A sheet of SnGeSb4Te8 (+4% biaxial strain in its plane) was studied in GGA-PBE, where its computed bandgap energy equals 0.21 eV.
A two-dimensional structure of Bi₂Al₂As₃Br₃ was studied in rVV10 (remark: doubtful), where its conduction band minimum below the vacuum level equals 4.39 eV.
Within GGA-PBEsol, HfSiO₄ [I4₁md] is found to have a lowest ω_opt(Γ) (< 0 if imaginary) of -100.8 1/cm, an average electronic part of the relative permittivity of 4.360, a polarization-averaged long-wavelength refractive index of 2.088 and a linear birefringence (e-ray index minus o-ray index) of 0.069. In experiments on HfSiO4 (phase not stated), the electronic permittivity is 3.8.
Within PET-OMat-S (machine-learned potential), MnFeCo₂ [P4mm] (+1% [100] uniaxial strain, lateral dimensions fixed) is found to have a strain energy per atom of 0.681 meV atom⁻¹ and a stress along the uniaxial loading direction (positive for tension) of 1.791 GPa.
Ag₃In [P6̄m2] was studied in r²SCAN, where its DOS near EF (about ±0.2 eV) equals 0.240 states/eV per atom, its average vF equals 11.89 10⁵ m/s, its Voigt–Reuss–Hill shear modulus equals 22.61 GPa, its modulus of elasticity (Hill average) equals 62.28 GPa, its stiffness matrix element C11 equals 105.6 GPa and its stiffness matrix element C12 equals 73.34 GPa. Experiment gives Ag3In (alloy, P63/mmc) a Young's modulus of 82.3 GPa (303 K, nanoindentation).
L21 ZrCu₂Al was studied in GGA-PBE, where its calculated density equals 6.668 g/cm3, its average nearest-neighbor distance ⟨dNN⟩ equals 2.707 Å, its cell length a equals 6.252 Å and its average of the 8 shortest interatomic distances from the Al site equals 2.707 Å. When ZrCu2Al (Fm-3m) is measured, a = 6.216 Å.
AlN [P6₃/mmc] was studied in LDA, where its mean atomic volume equals 14.3 Å3/atom. Measurements on AlN (P63mc) find a volume of 10.43 Å³/atom (diffraction).
Within GGA-PBEsol, SrCaRu₂O₆ [I4̄2m] is found to have a DOS near EF (about ±0.2 eV) of 0.591 states/eV per atom and a spin polarisation near the Fermi level of -20.12 %.
Within LDA, fluorite-type SnO₂ [Fm3̄m] is found to have a mean atomic volume of 10.7 Å3/atom. Experiment gives SnO2 (P42/mnm) a volume of 11.92 Å³/atom (diffraction).
A two-dimensional structure of CdZnCl₄ (strained +1% along both in-plane axes) was studied in HSE06@PBE, where its conduction band minimum below the vacuum level equals 3.64 eV.
Within LAK, HfW2TiO8 [Pmmm] (-1.6% biaxial strain in the (010) plane) is found to have a DOS near EF (about ±0.4 eV) of 0.549 states/eV per atom.
Within PBE+D3(BJ), As2YB3N6 [P3m1] is found to have a DOS near EF (about ±0.4 eV) of 0.240 states/eV per atom.
BaInAs [P3m1] was studied in GW (G₀W₀@PBE), where its computed bandgap energy equals 0.91 eV.
ZrSnSe₄ [Cmmm] (external pressure of 4.5 GPa) was studied in LAK, where its computed bandgap energy equals 0.00 eV.
Within r²SCAN, FeCoPdNi [Pmmm] is found to have a net spin moment of 1.46 Bohr magnetons per atom. When Fe0.25Co0.25Ni0.25Pd0.25 (alloy, Fm-3m) is measured, the saturation moment per atom is 1.478 μB (magnetization isotherm at 50 K).
NbMo₃C₂N₂ [P3m1] was studied in r²SCAN+D3(BJ), where its enthalpy of formation equals -0.48 eV/atom.
Within GGA-PBE, SnCSi₂O₈ [C2] is found to have a mean atomic volume of 12.7 Å3/atom.
ZrTi2N3 [C2/m] (Immm order) was studied in r²SCAN, where its DOS near EF (about ±0.4 eV) equals 0.417 states/eV per atom.
Within GGA-PBE, half-Heusler TiPtGe is found to have an enthalpy of formation of -0.87 eV/atom.
InAl2P3 [P3m1] (+2% uniaxial strain along [1-100], other dimensions held) was studied in LAK, where its strain energy per atom equals 4.063 meV atom⁻¹ and its stress along the uniaxial loading direction (positive for tension) equals 2.913 GPa.
Within r²SCAN+rVV10, Ga₂TeS [P6̄m2] is found to have a mean atomic volume of 25.9 Å3/atom.
Within GGA-PBEsol, Cd₆SeTe₅ [P3m1] is found to have a cell length a of 4.530 Å, a c of 22.17 Å, a calculated density of 5.863 g/cm3 and an average nearest-neighbor distance ⟨dNN⟩ of 2.757 Å.
Within GGA-PBE, YSn₂Pb [P4/mmm] (remark: doubtful) is found to have an average vF of 6.115 10⁵ m/s.
Within MEAM (force field), CoCu [P3m1] (+1.5% biaxial (0001) strain at constant perpendicular cell length) is found to have a strain energy per atom of 6.556 meV atom⁻¹ and a mean in-plane stress σ∥ (positive = tensile) of 5.819 GPa.